Q: What does PBE give for tetragonal lead titanate (P4mm) (P = 4 GPa) (remark: doubtful)?
A: The cell length c is 4.184 angstrom.
In the lab, PbTiO3 (tetragonal perovskite, P4mm) at ambient pressure shows a = 3.902, c = 4.143 Å.

Q: What does PBEsol give for Si3As4 (P31c)?
A: The theoretical smallest direct gap is 0.262 eV.

Q: What does rigid-ion Morse (force field) give for MgZnO2 (R-3m) ((0001) plane strained biaxially by -0.5%)?
A: The softest optical mode frequency at q = 0 (negative if unstable) is 199.6 cm^-1.

Task: estimate the r2SCAN result for Li2NbOsO6 (R3) ((0001) plane strained biaxially by -2.4%).
Answer: total magnetic moment per atom 0.30 Bohr magnetons per atom

Q: What does AM05 give for NiAs2Se6 (P-31m)?
A: The density of states within about 0.2 eV of the Fermi energy is 0.793 states/eV per atom.

Q: What does WC give for Sc2InGaN4 (Cmmm)?
A: The average volume per atom is 11.2 Å^3/atom.

Q: What does PET-OMat-S (machine-learned potential) give for Ni2AuIn3 (Cmmm) (-1% uniaxial strain along [010])?
A: The strain energy is 0.588 meV/atom and the σ (uniaxial, tension positive) is -0.953 GPa.

Q: What does PBE give for bcc silver (remark: doubtful)?
A: The density of states within about 0.2 eV of the Fermi energy is 0.289 states/eV per atom.

Q: What does MACE-MPA-0 (machine-learned potential) give for Ti2Zr2MoC5 (R3m) ((0001) plane strained biaxially by +3%)?
A: The strain energy is 29.61 meV/atom and the average in-plane normal stress (+ tensile, − compressive) is 13.62 GPa.

Q: What does WC give for Ba2LaRuO6 (P-1)?
A: The maximum local spin moment is 1.861 μB.
When Ba2LaRuO6 (P-1) is measured, the ordered moment is 1.96 μB (powder, for Ru, neutron diffraction).

Q: What does PBEsol give for AuAg3In4 (P3m1) (ε = +2.4% along [0001], all other strain components zero)?
A: The density of states within about 0.2 eV of the Fermi energy is 0.316 states/eV per atom, the strain energy is 4.076 meV/atom and the σ (uniaxial, tension positive) is 2.758 GPa.

Task: estimate the HSE06 result for tetradymite-type Sb2SeTe2 (biaxially strained by +3% in the (0001) plane, cell otherwise fixed) (remark: doubtful: the step to a band edge, which was taken from another method's bands, may not hold here).
Answer: theoretical bandgap energy 0.00 eV
Experiment gives unstrained Sb2SeTe2 (R-3m) a band gap of 0.34 eV (296 K, optical transmission).

Task: estimate the PBEsol result for CrNbS4 (Cmmm) (ε_[001] = -2%, uniaxial).
Answer: theoretical bandgap energy 0.00 eV

Task: estimate the HSE06 result for InAlN2 (P3m1).
Answer: theoretical bandgap energy 2.09 eV
Measurements on Al0.5In0.5N (alloy, wurtzite, P63mc) find an optical gap of 2.56 eV (film, sputtered on sapphire, degenerate n-type 10^20-10^21 cm-3, Burstein-Moss shifted).

Q: What does PBEsol give for GaAlNSb (Pmc2_1)?
A: The mass density is 5.301 g/cc, the mean NN distance is 2.125 angstrom, the lattice parameter along the a axis is 3.635 angstrom, the cell length b is 6.597 angstrom, the cell length c is 6.074 angstrom and the mean bond length between the Sb site and its 4 nearest neighbours is 2.661 angstrom.

Q: What does PBE give for BaSrIn2O5 (Cc) (ε_[100] = +1.5%, uniaxial)?
A: The average volume per atom is 16.9 Å^3/atom.

Q: What does PBEsol give for Cd2STe (P3m1) ((0001) plane strained biaxially by -0.75%)?
A: The softest optical mode frequency at q = 0 (negative if unstable) is 29.03 cm^-1.

Task: estimate the PBEsol result for ZrTi7N4 (Cm).
Answer: average volume per atom 12.5 Å^3/atom

Q: What does HSE06@PBE give for Mg2CdZnSe4 (Pm)?
A: The theoretical bandgap energy is 2.36 eV.

Q: What does PBEsol give for InGa2AlO6 (R3) (remark: without LO-TO splitting)?
A: The maximum zone-center phonon frequency (no LO-TO splitting) is 670 cm^-1.

Q: What does LAK give for Heusler TiCo2Sn (P = 3 GPa) (remark: doubtful)?
A: The density of states within about 0.2 eV of the Fermi energy is 0.185 states/eV per atom.

Task: estimate the MS2 result for MnP-type platinum monogermanide (Pnma).
Answer: density of states within about 0.2 eV of the Fermi energy 0.262 states/eV per atom

Task: estimate the PBEsol result for L21 Ni2MnSn.
Answer: density of states within about 0.2 eV of the Fermi energy 0.648 states/eV per atom, average Fermi velocity 4.448 10⁵ m/s, DOS spin polarization near E_F -28.41 % and maximum local spin moment 3.477 μB

Q: What does GW (G0W0 from PBE) give for TaVO5 (Cm)?
A: The theoretical bandgap energy is 3.30 eV.